DFT results

Pd$_5$Mg [P-62m] / DFT-HSE06 / calculated band gap 0.00 eV
Mn$_2$ZnGa [P4/mmm] / PBEsol+SOC / calculated band gap 0.00 eV
HgCdSeTe [Fmm2] / SOGGA / calculated band gap 0.00 eV
YLiO$_2$ [P6$_3$/mmc] / TASK / calculated band gap 5.85 eV
rock salt cadmium sulfide, +3.6% biaxial strain in the (111) plane, other dimensions held / LDA (VWN) / calculated band gap 0.00 eV; vs measured: unstrained CdS (hexagonal): band gap = 2.5 eV (direct, bulk)
chalcopyrite AgInS2 [I-42d], -1.5% uniaxial strain along [110] / MN12-SX / calculated band gap 1.24 eV; vs measured: unstrained AgInS2 (I-42d): band gap = 1.87 eV (300 K)
beryllium telluride (BeTe) [P4$_2$/mnm] / DFT-PBEsol / calculated band gap 1.83 eV; vs measured: BeTe (F-43m): band gap = 2.8 eV
CdMg$_7$S$_6$Se$_2$ [P3m1] / r2SCANh / calculated band gap 3.55 eV